First-principles data

Calculations on SnPbGe2Si2 (space group P1, No. 1) with MS2 (remark: doubtful: it includes the strain energy of another functional's geometry) yield an energy relative to the composition-weighted average of SnGeSi and PbGeSi in their Ima2 forms of 16.04 meV per atom.
Calculations on a Sc-for-Sr substitution in SrHfC3N6 (space group R3, No. 146) (sublattice concentration 1/4) with DFT (PBEsol) yield a cell length a of 6.320 Å, a cell length c of 14.70 Å, a ⟨d⟩ from the doped site to its 6 NNs of 2.266 Å and a relative change in volume per atom of -3.277 %.
With DFT (PBE), we obtain for a Fe-for-Ga substitution in cubic gallium(III) arsenide (sublattice concentration 1/27) (remark: doubtful: the moment doesn't fit the electron count, so bands are partly filled on this k-mesh) a total magnetic moment per cell of 4.25 μB and a largest atomic spin magnetic moment of 3.064 μB.
Calculations on the (11-20) surface of tin silicide (SnSi3) (space group R3m, No. 160) (H-terminated 6.1 Å slab) with DFT (PBEsol) yield an ionization potential (IP) of 4.7 eV.
Calculations on MnSiSb2 (space group P3m1, No. 156) with MACE-MPA-0 (machine-learned potential) (remark: doubtful: it relaxed to a cell whose proportions differ from the given one's by over 8%) yield a min. optical phonon freq. at Γ (imag. as negative) of 41.85 cm-1.
With DFT (PBEsol), we obtain for the (10-10) surface of MoN (molybdenum mononitride) (space group P6_3/mmc, No. 194) (12.3 Å thick) an electron work function of 4.9 eV. Measurements on MoN (phase not stated) find a work function of 5.33 eV (capacitor top electrode material).
Calculations on the (10-10) surface of WN (tungsten mononitride) (space group P6_3mc, No. 186) (5.0 Å thick) with r2SCAN meta-GGA (remark: doubtful: the cells may differ in a second way, such as a distortion that only some of them made, so their differences needn't come from the stated change) yield an electron work function of 4.9 eV. In the lab, WN (phase not stated) shows a work function of 5 eV (capacitor top electrode material).
Calculations on an atomically thin sheet of AlB3N4 with TPSS yield an ionization potential (IP) of 5.6 eV.
With PBE+D3, we obtain for InGaSeTe (space group R3m) a calculated electronic band gap of 0.4 eV.
Calculations on the (11-20) surface of TaNbN (space group P3m1) (4.7 Å film) with DFT (PBEsol) yield an electron work function of 3.6 eV.
With DFT (PBEsol), we obtain for a H-for-O substitution in hexagonal germanium oxide (sublattice concentration 1/18) a cell length a of 4.963 Å, a cell length c of 5.695 Å, a ⟨d⟩ from the doped site to its 2 NNs of 1.777 Å and a relative change in volume per atom of 1.669 %.
Calculations on the (11-20) surface of InAlPAs (space group P3m1) (6.2 Å film) with PET-OMat-S (machine-learned potential) yield a surface energy σ of 0.5 J/m².
Calculations on the (11-20) surface of Ba2PCl (space group R-3m, No. 166) (9.2 Å thick) with DFT (PBE) yield an ionization potential (IP) of 2.4 eV.
Calculations on a Cr-for-vanadium substitution in vanadium iron cobalt germanide (VFeCoGe) (space group F-43m, No. 216) (sublattice concentration 1/8) with DFT (PBE) yield an average DOS within approximately ±0.4 eV of the Fermi level of 0.716 states/eV per atom, a total magnetic moment per cell of 16.84 μB and a largest atomic spin magnetic moment of 1.991 μB.
With HSE06@PBE, we obtain for an atomically thin sheet of 2H-gallium(II) sulfide (1L) an EA of 3.5 eV.
With DFT (PBEsol), we obtain for Fe2AsI (space group P-6m2, No. 187) a calculated electronic band gap of 0.0 eV.
With DFT (PBE), we obtain for Cu3Zn2Pd intermetallic (space group P-3m1, No. 164) (remark: doubtful: it includes the strain energy of another functional's geometry) a formation enthalpy of -0.1 eV per atom.
Calculations on an atomically thin sheet of titanium zirconium telluride (TiZrTe4) (space group P2/m, No. 10) (1L) with DFT-LDA (remark: doubtful: the k-mesh, or the interpolation on it, may be too coarse) yield an average DOS within approximately ±0.2 eV of the Fermi level of 0.332 states/eV per atom.
With DFT-LDA, we obtain for magnesium lead oxide (Mg2PbO4) (space group Fd-3m, No. 227) a Poisson's ratio (Voigt–Reuss–Hill average) of 0.302, an isotropic aggregate VP of 5.956 km/s, a polycrystalline transverse sound velocity of 3.172 km/s and an elastic Debye temperature θD of 467.5 K.
With DFT-LDA, we obtain for a Se-for-Bi substitution in zirconium rhodium bismuth antimonide (Zr2Rh2BiSb) (space group R3m, No. 160) (sublattice concentration 1/4) (remark: doubtful: it includes the strain energy of another functional's geometry) an energy of substitution of 0.4 eV.
Calculations on the (110) surface of chalcopyrite AIS (space group I-42d, No. 122) (6.2 Å thick) with PBEsol+D3(BJ) yield an EA of 4.4 eV.
Calculations on the (0001) surface of Pr2O3 (praseodymium sesquioxide) (space group P-3m1, No. 164) (5.9 Å thick) with DFT (PBEsol) yield a surface energy σ of 0.8 J/m².
With GW (G0W0 from PBE), we obtain for B1 strontium telluride a calculated electronic band gap of 2.7 eV. Experiment gives SrTe (Fm-3m) a smallest direct gap of 3.6 eV (optical spectroscopy).
With r2SCAN meta-GGA, we obtain for a Ga-for-Ge substitution (next to 2 Ge and 2 Si) in SiGe (space group Pmma, No. 51) (sublattice concentration 1/16) (remark: doubtful: it includes the strain energy of another functional's geometry) an energy of substitution of 0.4 eV.
Calculations on Ti3Ta2Ru5 intermetallic (space group P2/m, No. 10) with r2SCAN meta-GGA yield a mean Ta–neighbor distance (14 nearest neighbors) of 2.878 Å.
With r2SCAN meta-GGA, we obtain for the (110) surface of sodium cadmium silicide (Na2CdSi) (space group F-43m, No. 216) (9.9 Å thick) a surface energy σ of 0.4 J/m².
With PET-OMAD-S (machine-learned potential), we obtain for CuInTe2 (space group C2/m) an incompressibility of 62 GPa. Experimentally, CuInTe2 (I-42d) has a bulk modulus of 45.4 GPa.
Calculations on rutile vanadium dioxide with DFT-LDA yield an average DOS within approximately ±0.2 eV of the Fermi level of 0.780 states/eV per atom.
With DFT (PBE), we obtain for a Nb-for-Ta substitution in tantalum vanadium carbide (Ta2VC3) (space group I4/mmm, No. 139) (dopant: Nb, 25%) (remark: doubtful: the k-mesh, or the interpolation on it, may be too coarse) an average DOS within approximately ±0.4 eV of the Fermi level of 0.455 states/eV per atom.
Calculations on the (001) surface of FeSi-type ruthenium monosilicide (9.5 Å thick) with DFT-LDA (remark: doubtful: it includes the strain energy of another functional's geometry) yield a surface energy σ of 2.6 J/m².
With PET-OMat-S (machine-learned potential), we obtain for Si2CGe (space group R3m, No. 160) a volume of 16 Å^3/atom.
Calculations on MgBe2B2O6 (space group Pnnm, No. 58) with DFT (PBEsol) yield a volume of 8 Å^3/atom.